Calculated properties

[WC] fcc Co: density of states within about 0.4 eV of the Fermi level = 1.194 states/eV per atom, spin polarisation near the Fermi level = -61.67 %, largest spin moment on one atom = 1.622 μB; vs lab value: Co (cubic close-packed (fcc), nanocrystalline, Fm-3m): ordered moment 1.8 μB (film, 21.6 nm, for Co, 300 K, SQUID magnetometry)
[r2SCAN+rVV10] CaCu3Ir4O12 (#204), Ni dopant on a Cu site, 1 in 6 (remark: doubtful: it includes the strain energy of another functional's geometry): substitution energy = -0.60 eV
[AM05] MgPt7Ge2Bi2 (#69), Sb dopant on a Ge site, 1 in 4: density of states within about 0.4 eV of the Fermi level = 0.527 states/eV per atom
[r²SCAN] Ca3WN3 (P63/m): elastic constant C33 = 137.7 GPa, elastic constant C44 = 46.01 GPa, Poisson's ratio (Hill average) = 0.274, longitudinal speed of sound in a polycrystal = 4.820 km/s, transverse speed of sound in a polycrystal = 2.689 km/s, elastic Debye temperature = 341.8 K
[HSE06] HgPb2Br4(001) slab (#12), 7.2 Å film: electron affinity = 4.46 eV
[rVV10] NbMoS3Se (Pm), sheet, 4 layers (remark: doubtful): work function = 5.94 eV
[TM] YAuAgIn (F-43m), (110) surface, 4.9 Å film: density of states within about 0.2 eV of the Fermi level = 0.579 states/eV per atom
[r²SCAN] Zr3CrSe6 (#148), W dopant on a Zr site (site 2 of 2), 1 in 9: density of states within about 0.4 eV of the Fermi level = 0.380 states/eV per atom, spin polarisation near the Fermi level = 25.32 %, net spin moment of the cell = 10.55 μB, largest spin moment on one atom = 3.726 μB
[AM05] Nb2PtRh5 (#123), far pair (remark: doubtful: it includes the strain energy of another functional's geometry): interaction energy of the pair (negative for attraction) = 0.081 eV
[rVV10] Mo3S3Se2Te (#156), P dopant on a Te site, 1 in 4: substitution energy = -0.11 eV
[PET-OMat-S+D3(BJ) (machine-learned potential)] LiSr2AgO4 (#123), neutral Ag monovacancy, 32-atom cell, from the pure elements: defect formation energy = 3.48 eV
[optB88-vdW] La3Au2Si4(010) slab (#12), 4.2 Å film: work function = 3.39 eV
[GGA-PBEsol] Y6CoBr10(010) slab (#2), 8.0 Å film: surface energy = 0.09 J/m2
[r²SCAN] Ca6Ag5PdAl9 (#2), middle pair: shortest distance between the two Pd atoms = 4.393 Å
[HSEsol] MnRhTe (F-43m), (110) surface, 6.4 Å film: theoretical band gap = 0.00 eV
[r²SCAN] CoPd2Ni(11-20) slab (#160), 4.0 Å film: net moment = 0.91 μB/atom
[GGA-PBEsol] LaIr2PdAl4 (#166): bulk modulus = 120 GPa
[HSE06] AgAu3Cu2Sn2 (Pm), neutral Ag vacancy, 32-atom cell, from the pure elements (remark: doubtful: it includes the strain energy of another functional's geometry): defect formation energy = 0.27 eV
[MGGAC] LiMgInO3(010) slab (#44), 6.4 Å film: electron affinity = 2.61 eV
[GGA-PBEsol] FePt2Cu (#47), Mn dopant on a Fe site, 1 in 8: substitution energy = -0.48 eV
[OFR2] ZrCr6Ge6 (#191), neutral C interstitial defect, 39-atom cell, from the pure elements (remark: doubtful: it includes the strain energy of another functional's geometry): defect formation energy = 2.37 eV
[r2SCAN+D3(BJ)] Ti3Se3S2Te (#8): density = 4.807 g/cm³, mean distance to the nearest neighbour = 2.484 Å, lattice constant a = 6.103 Å, lattice constant b = 10.57 Å, lattice constant c = 6.131 Å, β of the conventional cell = 91.06 °
[HSE12] Ga2PAs(010) slab (#11), 5.9 Å film: electron affinity = 4.58 eV
[r²SCAN] Ga4Al2N5P (Cm), neutral Ga vacancy (site 1 of 4), 36-atom cell: mean outward shift of the defect site's first shell of neighbours = 0.182 Å, largest shift of a host atom = 0.201 Å
[HISS+SOC] K2PbSn2Se4(010) slab (#12), 6.2 Å film: ionization energy = 4.95 eV
[GGA-PBEsol] V2WRh (P4/mmm), (110) surface, 4.3 Å film: work function = 4.60 eV
[PBEsol+DMFT] CoGe2(101) slab (#140), 3.8 Å film: largest lasting moment of a d shell in the paramagnet = 0.307 μB, largest instantaneous moment of a d shell = 1.400 μB, mass enhancement of the quasiparticles = 1.511
[rVV10] Pb8Sn4S9BrSe2 (#1), middle pair (remark: doubtful: a label or description may not fit the structure that was computed): interaction energy of the pair (negative for attraction) = 0.545 eV
[LDA] Ca2SnO4 (Pbam), Zr substituting for Sn, 1 in 4 (remark: doubtful: it includes the strain energy of another functional's geometry): substitution energy = -5.26 eV
[GGA-PBEsol] BaH4O2I2 (#15), S dopant on an I site, 1 in 8: net spin moment of the cell = 1 μB
[GGA-PBEsol] VPd7(100) slab (#139), 3.9 Å film: surface energy = 1.92 J/m2
[PET-OMat-S (machine-learned potential)] Ru2B3 (#194), Au dopant on a Ru site, 1 in 16: substitution energy = 3.73 eV